DFT results

Al1 N1 (P63/mmc), 3 GPa / LDA / volume 13.5 Å³/atom; vs expt.: Al1 N1 (P63mc) at ambient pressure: volume 10.43 Å³/atom (diffraction)
W6ZnSiSe6 (P-6) / PBE / lattice constant a 8.285 Å / lattice constant c 4.596 Å / density 10.15 g/cm³ / mean distance to the nearest neighbour 2.672 Å / shortest distance from W to its first shell of neighbours 2.602 Å / longest distance from W to its first shell of neighbours 2.785 Å
La1 Lu1 O6 Sc1 Y1 (R3) / PW91 / mean electron mass 0.58 m_e
Ba3 Ge1 O5 (I4/mcm) / LDA / lowest optical phonon at the zone centre (negative if imaginary) -53.83 cm⁻¹